First-principles data

[SevenNet-l3i5 (machine-learned potential)] Cs2KRbAu2P2 in Pm: volume = 34.1 Å^3/atom
[DFT-LDA] SnPb₄S₅ in I4/mmm, No. 139: volume = 25.0 Å^3/atom
[r2SCAN meta-GGA] AlAg₄ in Immm, No. 71: volume = 16.8 Å^3/atom
[PET-MAD-S 1.6 (machine-learned potential)] SnGe₄Se₂Te₃ in Cm, No. 8: volume = 27.4 Å^3/atom
[WC] Co₃CdO₄ in R-3m, No. 166 (remark: not the ground state): volume = 10.0 Å^3/atom
[PET-MAD-S 1.6 (machine-learned potential)] Ga2Al3P5 in I-4m2: volume = 20.4 Å^3/atom
[SevenNet-0+D3(BJ) (machine-learned potential)] CuInS₂ in P3m1, No. 156: volume = 19.1 Å^3/atom; vs observed: CuInS2 (I-42d): volume = 21.20 Å³/atom (diffraction)
[SevenNet-l3i5 (machine-learned potential)] PdSr₂ in I4/mmm, No. 139: volume = 35.2 Å^3/atom
[SG4] Bi₂GeO₅ in Cmc2₁, No. 36: volume = 14.4 Å^3/atom; vs observed: volume = 14.46 Å³/atom (diffraction)
[DFT (PBEsol)] trigonal Mg₃As₂: volume = 21.0 Å^3/atom; vs observed: Mg3As2 (Pn-3m): volume = 22.70 Å³/atom (diffraction)
[PET-OMat-S (machine-learned potential)] Zn₂Ca₃Na in P4mm, No. 99: volume = 30.0 Å^3/atom
[SCAN] CrHfN in P4/nmm, No. 129: volume = 11.6 Å^3/atom